First-principles data

PBE predicts that Al<sub>2</sub>BaO<sub>6</sub>Sn [R32] (at 6 GPa) has a V/N of 11.0 Å³/atom.
HSE06@PBE gives cesium hexabromoselenate (Cs<sub>2</sub>SeBr<sub>6</sub>) [Fm-3m] ((001)-plane biaxial strain: -0.5%) a calculated minimum direct energy gap of 2.852 eV.
PBEsol0 gives hexagonal K3Bi [P63/mmc] a calculated minimum direct energy gap of 1.170 eV.
LDA predicts that ordered W<sub>0.25</sub>Mo<sub>0.75</sub>Te<sub>2</sub> [Pm] ((001)-plane biaxial strain: +1%) has an electronic density of states near the Fermi level (within about 0.4 eV) of 0.351 states/eV per atom.
PET-MAD-S 1.6 (machine-learned potential) gives MoN<sub>2</sub>Ti [P-6m2] a V/N of 9.6 Å³/atom.
PBE gives InGa2AlO6 [Cm] a formation energy from the elements of -2.03 eV atom⁻¹.
PBEsol predicts that hexagonal FeInO<sub>3</sub> has an electronic density of states near the Fermi level (within about 0.2 eV) of 0.532 states/eV per atom, a spin polarization near the Fermi level of 32.15 % and a maximum spin magnetic moment on a single atom of 3.679 μB.
LAK predicts that SrSnNb2O6 [P4/mmm] (remark: doubtful: it includes the strain energy of another functional's geometry) has a formation energy from the elements of -2.48 eV atom⁻¹.
AM05 gives Al<sub>2</sub>Ca [I4/mmm] (remark: without LO-TO splitting) a maximum zone-center phonon frequency (no LO-TO splitting) of 274 cm-1.
LDA predicts that NbRu<sub>4</sub>Ti [F-43m] has an electronic density of states near the Fermi level (within about 0.2 eV) of 1.176 states/eV per atom.
PBE+D3(BJ) predicts that AsClCu<sub>2</sub> [P-6m2] (at 4 GPa) has an electronic density of states near the Fermi level (within about 0.4 eV) of 0.269 states/eV per atom.
MACE-MPA-0 (machine-learned potential) predicts that Ba<sub>3</sub>Nb<sub>2</sub>O<sub>9</sub>Sn [P4/mmm] has a bulk modulus K of 130 GPa.
PBEsol predicts that Ge<sub>2</sub>Sb<sub>2</sub>Se<sub>2</sub>Te<sub>3</sub> [Cm] has a formation energy from the elements of -0.11 eV atom⁻¹.
LDA gives titanium monosilicide (TiSi) [Cmmm] (remark: without LO-TO splitting) a maximum zone-center phonon frequency (no LO-TO splitting) of 370 cm-1.
r²SCAN+D3(BJ)-ATM gives LaTe<sub>4</sub>V [P2/m] a net spin moment of 0.29 Bohr magnetons per atom.
PBE+D3(BJ) predicts that γ-GaSe [R3m] (+1.5% biaxial strain in the (0001) plane, other dimensions held) has an elastic strain energy of 3.467 meV per atom and an average in-plane normal stress (+ tensile, − compressive) of 1.656 GPa.
MACE-MPA-0 (machine-learned potential) predicts that Cl<sub>6</sub>GeZn [R-3] has a C<sub>44</sub> of 10.30 GPa, a ν<sub>VRH</sub> of 0.280, a polycrystalline longitudinal sound velocity of 3.275 km/s, a polycrystalline shear wave velocity of 1.810 km/s and a θ<sub>D</sub> from elastic constants of 209.8 K.
SevenNet-0 (machine-learned potential) gives D0a Ni<sub>3</sub>Ta a V/N of 12.3 Å³/atom. Experimentally, Ni3Ta (Pmmn) has a volume of 12.22 Å³/atom (diffraction).
PBE gives FeHI [P63/mmc] (remark: not the ground state; doubtful) a net spin moment of 1.02 Bohr magnetons per atom.
SevenNet-0 (machine-learned potential) predicts that In<sub>3</sub>Pd [P6<sub>3</sub>/mmc] (remark: doubtful: it relaxed to a cell whose proportions differ from the given one's by over 8%) has a formation energy from the elements of -0.19 eV atom⁻¹.
r²SCAN gives Al<sub>3</sub>As<sub>2</sub>P [Cmc2<sub>1</sub>] (remark: doubtful) a m<sub>e</sub>* of 0.31 m_e.
PBE predicts that IrNi<sub>2</sub>PtSi<sub>4</sub> [Pm] has an electronic density of states near the Fermi level (within about 0.2 eV) of 0.279 states/eV per atom.
r²SCAN predicts that CsCdBr3 [Pm-3m] (on the lattice of CsPbBr3) has a bulk modulus K of 9 GPa.
PBE+D3(BJ) predicts that selenium (Se) [P3<sub>1</sub>21] (+1.5% axial strain in the [0001] direction) (remark: doubtful: the k-points may have missed a band edge, or a crossing of bands) has a direction-averaged hole mass m<sub>h</sub> (harmonic mean) of 0.230 m_e. In experiments on unstrained Se (trigonal, P3121), the hole mass is 1.4 m_e (density-of-states).